First-principles data

1. Ga$_4$Cu$_2$Fe (space group I4/mmm): GGA-PBEsol (remark: without LO-TO splitting) highest optical phonon frequency at Γ 292 cm⁻¹
2. InLa$_2$NaTe$_4$ (space group P2/m): HSE06 hybrid DFT (remark: without LO-TO splitting) highest optical phonon frequency at Γ 148 cm⁻¹
3. Y8Si5C (space group I-4), -1.2% biaxial strain in the (001) plane: GGA-PBEsol (remark: without LO-TO splitting) highest optical phonon frequency at Γ 371 cm⁻¹
4. cubic SnRuMn$_2$ (space group F-43m), -1% equibiaxial strain in (111): SevenNet-l3i5 (machine-learned potential) (remark: without LO-TO splitting) highest optical phonon frequency at Γ 216 cm⁻¹
5. YLaO$_2$H$_2$ (space group P-4m2): r2SCAN meta-GGA (remark: without LO-TO splitting) highest optical phonon frequency at Γ 1149 cm⁻¹
6. δ-WN, +5.4% shear, axes [1-100] and [11-20]: HSE06 hybrid DFT (remark: without LO-TO splitting) highest optical phonon frequency at Γ 495 cm⁻¹
7. TlNa$_2$PS$_4$ (space group I-42m): r2SCAN meta-GGA (remark: without LO-TO splitting) highest optical phonon frequency at Γ 530 cm⁻¹
8. PdGeTe$_4$ (space group P2/m): rVV10 (remark: doubtful: it relaxed to a cell whose proportions differ from the given one's by over 8%; without LO-TO splitting) highest optical phonon frequency at Γ 170 cm⁻¹
9. ScSbO$_4$ (space group Cmmm): GGA-PBEsol (remark: without LO-TO splitting) highest optical phonon frequency at Γ 755 cm⁻¹
10. α-Zn2V2O7 (space group C2/c), +3% biaxial strain in the (001) plane: GGA-PBEsol (remark: without LO-TO splitting) highest optical phonon frequency at Γ 949 cm⁻¹
11. InSnAs (space group F-43m): r2SCAN meta-GGA (remark: doubtful; without LO-TO splitting) highest optical phonon frequency at Γ 82 cm⁻¹
12. KTe (space group Pbam): GGA-PBEsol (remark: without LO-TO splitting) highest optical phonon frequency at Γ 148 cm⁻¹
13. ordered CuIn$_{0.5}$Al$_{0.5}$S$_2$ (space group I-42m), under uniaxial strain of -1.5% in the [001] direction: r2SCAN meta-GGA (remark: without LO-TO splitting) highest optical phonon frequency at Γ 451 cm⁻¹
14. PbSr$_3$Te$_4$ (space group P4/mmm): GGA-PBEsol (remark: without LO-TO splitting) highest optical phonon frequency at Γ 131 cm⁻¹
15. Ti2RuZn (space group P4/mmm), -2% uniaxial strain along [001]: GGA-PBEsol (remark: without LO-TO splitting) highest optical phonon frequency at Γ 314 cm⁻¹
16. Ni$_3$Co (space group I4/mmm): HSE06 hybrid DFT (remark: doubtful: the cell isn't fully relaxed; without LO-TO splitting) highest optical phonon frequency at Γ 403 cm⁻¹
17. CdZnO2 (space group Pmc21): r2SCAN meta-GGA (remark: without LO-TO splitting) highest optical phonon frequency at Γ 538 cm⁻¹
18. ZnRhIrTa (space group I-4m2), under uniaxial strain of -0.75% in the [001] direction: r2SCAN meta-GGA (remark: without LO-TO splitting) highest optical phonon frequency at Γ 203 cm⁻¹
19. Sn$_2$InNi$_3$ (space group P6/mmm), +1.5% equibiaxial strain in (0001): r2SCAN meta-GGA (remark: without LO-TO splitting) highest optical phonon frequency at Γ 248 cm⁻¹
20. In3As2 (space group R-3m): HSE06 hybrid DFT (remark: without LO-TO splitting) highest optical phonon frequency at Γ 152 cm⁻¹
21. PbZn3Se2STe (space group Cm): HSE06 hybrid DFT (remark: without LO-TO splitting) highest optical phonon frequency at Γ 273 cm⁻¹
22. CdRb$_2$F$_2$Br$_2$ (space group I4/mmm): HSE06 hybrid DFT (remark: without LO-TO splitting) highest optical phonon frequency at Γ 237 cm⁻¹
23. Al$_2$InSe$_3$ (space group C2/m): rVV10 (remark: without LO-TO splitting) highest optical phonon frequency at Γ 421 cm⁻¹
24. AlZnMgBa (space group F-43m), at p = 1.5 GPa: GGA-PBEsol (remark: without LO-TO splitting) highest optical phonon frequency at Γ 207 cm⁻¹
25. CaO$_2$ (space group Immm): GGA-PBEsol (remark: without LO-TO splitting) highest optical phonon frequency at Γ 908 cm⁻¹
26. Ir$_6$MoZr (space group P4/mmm): PET-MAD-S 1.6 (machine-learned potential) (remark: without LO-TO splitting) highest optical phonon frequency at Γ 225 cm⁻¹
27. NbLaBa$_2$O$_6$ (space group I4/m): GGA-PBEsol (remark: without LO-TO splitting) highest optical phonon frequency at Γ 760 cm⁻¹
28. chalcostibite CuSbS$_2$, under uniaxial strain of -2.4% in the [010] direction: r2SCAN meta-GGA (remark: without LO-TO splitting) highest optical phonon frequency at Γ 348 cm⁻¹ [expt.: CuSbS2 (chalcostibite, Pnma): highest zone-centre phonon = 335 cm⁻¹ (film, Raman)]
29. NiS2 (space group P-3m1): DFT-LDA (remark: doubtful: it relaxed to a cell whose proportions differ from the given one's by over 8%; without LO-TO splitting) highest optical phonon frequency at Γ 354 cm⁻¹ [expt.: NiS2 (Pa-3): highest zone-centre phonon = 490 cm⁻¹ (Raman)]
30. ordered Ga$_{0.5}$Al$_{0.5}$As$_{0.5}$Sb$_{0.5}$ (space group R3m): PET-OMat-S (machine-learned potential) (remark: without LO-TO splitting) highest optical phonon frequency at Γ 345 cm⁻¹
31. AuSr$_2$As (space group R3m): MACE-MPA-0 (machine-learned potential) (remark: without LO-TO splitting) highest optical phonon frequency at Γ 146 cm⁻¹
32. Si$_4$C$_3$Ge (space group Pmm2), at p = 12 GPa: GGA-PBEsol (remark: without LO-TO splitting) highest optical phonon frequency at Γ 867 cm⁻¹